optB86b-vdW gives NbO6Sr2Ti (P4/mmm) (P = 8 GPa) a DOS within ~0.2 eV of EF of 0.183 states/eV per atom.
PET-OMAD-S (machine-learned potential) gives CoSiV (Pnma) (under biaxial strain of -1% in the (001) plane) an atomic volume of 11.5 A^3/atom. In the lab, unstrained CoSiV (Pnma) shows a volume of 12.23 Å³/atom (293 K, diffraction).
r²SCAN gives TaWMo (Amm2) an atomic volume of 16.5 A^3/atom.
PET-OMat-S (machine-learned potential) predicts that alpha-quartz O2Si (P3121) (under biaxial strain of +3% in the (11-20) plane) has an atomic volume of 14.1 A^3/atom. In experiments on unstrained O2Si (P3221), the volume is 12.56 Å³/atom (diffraction).